We ran DFT (PBEsol) on paraelectric LN (at 16 GPa) and found that its average electron effective mass is 0.61 m0.
When ScAl2 (Fd-3m) is measured, the formation enthalpy is -141.6 kJ/mol (reaction calorimetry). When MgCu2-type ScAl2 is calculated with PW91, the formation enthalpy is -0.51 eV/atom.
Experimentally, CO2 (Pa-3) has a volume of 14.82 Å³/atom (150 K, diffraction). When CO2 (R32) is calculated with PBEsol+D3(BJ), the cell volume per atom is 9.1 Å³ per atom.
We ran DFT (PBEsol) on LuDyFe4 (F-43m) and found that its calculated band gap Eg is 0.00 eV.
When a sheet of vanadium disulfide (biaxially strained in plane by +2%) is calculated with r2SCAN meta-GGA, the lowest ω_opt(Γ) (< 0 if imaginary) is 195.7 cm^-1.
We ran SevenNet-0 (machine-learned potential) on Si2SnGe (P31m) (biaxially strained by -3% in the (0001) plane, cell otherwise fixed) and found that its E_strain is 19.55 meV atom⁻¹ and its average in-plane stress (tensile positive) is -4.599 GPa.
We ran DFT (PBE) on NbMoN2 (P-6m2) and found that its cell volume per atom is 10.4 Å³ per atom.
We ran DFT (PBE) on hafnium diselenide (I-42d) and found that its C33 is 17.90 GPa, its C44 is 6.19 GPa, its Poisson's ratio (Voigt–Reuss–Hill average) is 0.193, its polycrystalline longitudinal sound velocity is 1.651 km s⁻¹, its vt (polycrystal) is 1.019 km s⁻¹ and its θD from elastic constants is 101.7 K.